Simulation summary

## TaSi4C5 in P3m1
GGA-PBEsol results
lattice constant a: 3.129 angstrom
lattice parameter c: 13.11 angstrom

## Ca12N4AsP3 in Pm
PET-MAD-S 1.6 (machine-learned potential) results
cell volume per atom: 20.9 Å³ per atom

## Sn2PbSi in P21/m, Ga(Pb), 1 in 8
GGA-PBEsol results
energy of substitution: -0.47 eV

## rhombohedral LaOF (11-20) surface in R-3m, 4.0 Å film
GGA-PBEsol results
average nearest-neighbour interatomic distance: 2.278 angstrom
distance between the top and bottom atomic planes of the slab: 2.096 angstrom
separation of the closest pair of atoms: 2.220 angstrom

## CoNi3Si8 in Pm-3m, Al(Ni), 1 in 6
GGA-PBEsol results
DOS within ~0.4 eV of EF: 0.291 states/eV per atom

## Co in Fm-3m, (111) surface, 6.0 Å film
GGA-PBEsol results
DOS within ~0.2 eV of EF: 1.219 states/eV per atom
spin polarisation near the Fermi level: -76.96 %
largest atomic spin magnetic moment: 1.819 μB

## ordered Ga0.5Al0.5N (010) surface in Cm, 4.7 Å film
GGA-PBEsol results
surface energy γ: 2.24 J/m2

## Si2GeC (010) surface in Cm, 6.9 Å film
GGA-PBEsol results
conduction band minimum below the vacuum level: 4.40 eV

## W4Mo3 (110) surface in I4/mmm, 4.4 Å film
GGA-PBEsol results
remark: doubtful
DOS within ~0.2 eV of EF: 0.897 states/eV per atom

## WMoSi4, (100) film, about 8 Å thick ({001} on the underlying tetragonal axes), with Ge for the outermost Si
GGA-PBEsol results
average nearest-neighbour interatomic distance: 2.603 angstrom
geometric thickness (center to center of the outermost atoms): 6.695 angstrom
distance from a substituted site to the nearest host atom in the film: 2.671 angstrom

## wurtzite HgSe (11-20) surface, 8.7 Å film
LDA results
conduction band minimum below the vacuum level: 4.75 eV

## Ti2AgIn in P4mm, neutral In-on-Ti antisite (next to 2 Ag, 4 In and 8 Ti), 32-atom cell
LDA results
DOS within ~0.4 eV of EF: 0.885 states/eV per atom

## RbLaCl4 in R-3m
PBE+D3(BJ) results
cell volume per atom: 31.1 Å³ per atom

## NiAg (110) surface in Pm-3m, 12.7 Å film
GGA-PBE results
remark: doubtful: it includes the strain energy of another functional's geometry
surface energy γ: 1.24 J/m2

## Sc3AlGa4O12 in R3
SevenNet-l3i5 (machine-learned potential) results
transverse acoustic velocity vT in polycrystalline form: 3.897 km/s
elastic Debye temperature θD: 592.3 K

## SrScSi4 (100) surface in I-4m2, 8.4 Å film
PET-OMat-S (machine-learned potential) results
surface energy γ: 0.61 J/m2

## Lu3TaO7 in C2221
GGA-PBE results
computed band gap: 3.33 eV

## sphalerite ZnTe
HSE06@PBE results
computed band gap: 2.21 eV
expt.: band gap 2.26 eV (298 K)

## In2Ga3Sb5 in Cm, Ge substituting for In (site 2 of 2), 1 in 6
r²SCAN results
lattice constant a: 7.742 angstrom
lattice parameter b: 4.467 angstrom
lattice parameter c: 18.26 angstrom
mean dopant–neighbour distance over the 4 closest atoms: 2.697 angstrom
relative change in volume per atom: -0.638 %

## In3AsSb2 in Cm, neutral Va(Sb), 30-atom cell
GGA-PBE results
computed ε(lowest unoccupied) − ε(highest occupied): 0.000 eV
computed widest gap in the density of states around EF: 0.202 eV

## Pb6SSe2Te3 in C2/m, (010) surface, 19.9 Å film
PET-OMat-S (machine-learned potential) results
surface energy γ: 0.30 J/m2

## Sr4Zr2SnPbO12 in P4/m
GGA-PBE results
cell volume per atom: 14.3 Å³ per atom

## TaWO4 in I41md, (110) surface, 7.4 Å film
GGA-PBE results
work function Φ: 4.79 eV

## Be4Si3GeAs4P4 in Cm
GGA-PBE results
density: 3.485 g/cm³
average nearest-neighbour interatomic distance: 2.240 angstrom
lattice constant a: 12.90 angstrom
lattice parameter b: 7.469 angstrom
lattice parameter c: 7.450 angstrom
angle β between the conventional lattice vectors a and c: 125.1 deg

## D023 ZrAl3 in I4/mmm, neutral Al vacancy (site 2 of 3), 40-atom cell
GGA-PBEsol results
mean outward relaxation of the nearest neighbours around the defect: -0.037 angstrom
maximum atomic displacement in the host lattice: 0.107 angstrom

## PtSi2C2Sn (010) surface in Imm2, 6.5 Å film
GGA-PBE results
surface energy γ: 1.38 J/m2

## Li2VO2F in C2/m, (110) surface, 7.9 Å film
HSE results
computed band gap: 1.84 eV

## LiCaP (10-10) surface in P-62m, 6.0 Å film
PET-MAD-S 1.6+D3(BJ) (machine-learned potential) results
surface energy γ: 1.31 J/m2

## ordered PbS0.5Se0.5 in R-3m
revPBE results
computed band gap: 0.33 eV
expt.: PbS0.5Se0.5 (alloy, Fm-3m): band gap 0.33 eV (300 K)

## Si4C3Sn in Pm
GFN1-xTB (tight binding) results
DOS within ~0.4 eV of EF: 0.220 states/eV per atom

## FePtPd2Ni2 (100) surface in C2, 8.7 Å film
r²SCAN results
computed band gap: 0.00 eV

## VTaC2 in R-3m
WC results
DOS within ~0.4 eV of EF: 0.403 states/eV per atom